DFT results

crystal, space group, case, method, volume [Å3/atom], experimental value
MnS, P63/mmc, -, SevenNet-0 (machine-learned potential), 16.9, MnS (F-43m): volume 21.95 Å³/atom (diffraction)
SnSi3Ge4, Cm, -0.75% biaxial strain in the (100) plane, PET-OMat-S (machine-learned potential), 23.5, -
Pb2STe, R-3m, -, RPBE, 32.3, -
Cu5AuSn2, Amm2, -, DFT-PBEsol, 14.8, -
W3Hf5Si6Ge2, Pmm2, -, DFT-PBEsol, 16.6, -
Cs2CuF6, Fm-3m, -1% uniaxial strain along [111], MACE-MPA-0 (machine-learned potential), 23.0, unstrained Cs2CuF6 (Fm-3m): volume 19.41 Å³/atom (diffraction)
tin dioxide, I4/m, +0.8% uniaxial strain along [001], rigid-ion Morse (force field), 15.1, unstrained SnO2 (P42/mnm): volume 11.92 Å³/atom (diffraction)
GaAlO3, R-3, +2.4% uniaxial strain along [0001], PET-OMAD-S (machine-learned potential), 9.3, -